Computed values

[DFT-r2SCAN] TiZrCSe in P-6m2, hexagonal: volume per atom = 15 Å^3/atom
[SCAN] ordered Ga0.25Al0.75As0.75Sb0.25 in P3m1, trigonal: volume per atom = 24 Å^3/atom
[r²SCAN+SOC] Y3AgZn2 in P4/mmm: volume per atom = 23 Å^3/atom
[DFT-PBEsol] scheelite-type ScVO4 in I41/a, -2% biaxial strain in the (110) plane: volume per atom = 10 Å^3/atom; vs measured: unstrained ScVO4 (I41/amd): volume 11.79 Å³/atom (296 K, diffraction)
[BEEF-vdW] Hf2WS2Se4 in C2, monoclinic: volume per atom = 24 Å^3/atom
[DFT-r2SCAN] LiInS2 (lithium indium disulfide) in R-3m, rhombohedral: volume per atom = 19 Å^3/atom; vs measured: LiInS2 (Pna21): volume 22.43 Å³/atom (diffraction)
[PET-MAD-S 1.6 (machine-learned potential)] In2B3Sb5 in R3m: volume per atom = 24 Å^3/atom
[DFT-r2SCAN] Mn2MgP2 in P-3m1, trigonal (remark: doubtful): volume per atom = 16 Å^3/atom
[rev-vdW-DF2] In2ScYN4 in C2/m, monoclinic: volume per atom = 13 Å^3/atom
[r²SCAN-L] AlAu in P6/mmm, hexagonal: volume per atom = 20 Å^3/atom
[DFT (LDA)] Mg2Si2PSb2As in C2: volume per atom = 25 Å^3/atom
[DFT-r2SCAN] Al2NiPt in Fm-3m, cubic: volume per atom = 13 Å^3/atom